DFT results

wurtzite InP (P63mc), -2.4% uniaxial strain along [11-20] | hybrid DFT (HSE06) | calculated min. direct gap 1.354 eV | E_strain 4.560 meV per atom | longitudinal stress in uniaxial tension (+) or compression (−) -2.381 GPa [measured: InP (P63mc): band gap = 1.42 eV (nanostructure, 300 K, photoluminescence)]